compound  symmetry  case  theory  remark  theoretical band gap [eV]  lab value
cuprous oxide (Cu2O)  Pn-3m  under an applied pressure of 5 GPa  PBEsol  -  0.6  Cu2O (Pn-3m) at ambient pressure: band gap = 2.2 eV (direct)
calcium chloride (CaCl2)  Fm-3m  -  PBE+SOC  -  4.8  CaCl2 (Pnnm): band gap = 10.5 eV (single crystal, XPS and quantum yield)
AlCl3  R-3c  -  TASK  -  5.5  -
GaAl2N3  I4/mmm  -  LDA  -  2.5  GaAl2N3 (alloy, P63mc): band gap = 4.87 eV (film, optical transmittance and reflectance)
2H-silicon carbide  -  -  GW (G0W0@PBE)  -  3.1  band gap = 3.33 eV (2H)
calcium oxide (CaO)  -  biaxially strained by +3.6% in the (001) plane  GW (G0W0@LDA)  -  6.0  unstrained CaO (Fm-3m): band gap = 7.0 eV
indium (In)  I4/mmm  under an applied pressure of 0.5 GPa  WC  -  0.0  In (I4/mmm) at ambient pressure: band gap = 0 eV (a metal, no gap)
epsilon-FeSi  P213  at 12 GPa  GW (G0W0@PBE)  doubtful  0.2  FeSi (P213) at ambient pressure: band gap = 0.04 eV (approximate, correlated semiconductor, low-temperature gap)
CdAuSn  P63/mmc  -  LDA  -  0.0  -
aluminum antimonide (AlSb)  -  -  HSEsol  -  1.8  band gap = 1.62 eV (300 K)
rock-salt sodium fluoride  -  biaxially strained by +0.5% in the (001) plane  GW (G0W0@PBE)  -  10.5  unstrained NaF (Fm-3m): band gap = 11.5 eV (approximate)
palladium monotelluride (PdTe)  P63/mmc  lattice fixed to that of ScTe  PBE  -  0.0  unstrained PdTe (NiAs type, P63/mmc): band gap = 0 eV (a metal, no gap)
ZnO  F-43m  +4.5% biaxial strain in the (111) plane  HSE06@PBE  -  2.2  unstrained ZnO (zinc blende, F-43m): band gap = 3.27 eV
LaZn  Pm-3m  lattice fixed to that of LaCd  WC  -  0.0  unstrained LaZn (B2, Pm-3m): band gap = 0 eV (a metal, no gap)
ScAl2N3  P3m1  lattice fixed to that of GaAl2N3  GW (G0W0@PBE)  -  4.0  -
AlBAs2  R3m  +1.6% biaxial strain in the (0001) plane  PBEsol  -  0.4  -
hexagonal lithium antimonide  P63/mmc  -  PBEsol  -  0.4  band gap = 1.0 eV (hexagonal, n-type photocathode)
AuCu3-type ScIn3  Pm-3m  lattice fixed to that of YIn3  PBE  -  0.0  -
Cs3RbI4  Pm-3m  -  PBEsol0  -  5.5  -
sodium zinc antimonide (NaZnSb)  P4/nmm  biaxially strained by -1% in the (001) plane  LDA  -  0.0  -
chalcopyrite lithium aluminum telluride  -  -  HSE06@PBE  -  3.0  -
AuCu2In  P-3m1  -  AM05  -  0.0  -
CuAu-ordered AlGaAs2  -  -  HSE06  -  1.8  -
hexagonal Rb3Sb  P63/mmc  -  HSE06@PBE  -  0.7  Rb3Sb (β, cubic): band gap = 1.0 eV
CsSnAs  P63mc  -  GW (G0W0@PBE)  doubtful: the step to a band edge, which was taken from another method's bands, may not hold here  0.3  -
α-GeTe  R3m  -2% biaxial strain in the (0001) plane  PBE  -  0.4  unstrained GeTe (distorted rock salt, R3m): band gap = 0.6 eV
Pt2Al3  P-3m1  +3% (0001) biaxial strain, out-of-plane dimension fixed  PW91  -  0.0  -
HfPd2Li  Fm-3m  -  LDA  -  0.0  -
CaRu2P2  I4/mmm  lattice fixed to that of LaRu2P2  r²SCAN  -  0.0  -
ZrSiC2  P3m1  -  PBEsol  doubtful  0.8  -
NiAsS  P213  -  HSE06  -  0.0  -
ScIn2AlN4  Cmmm  -  LDA  -  1.2  -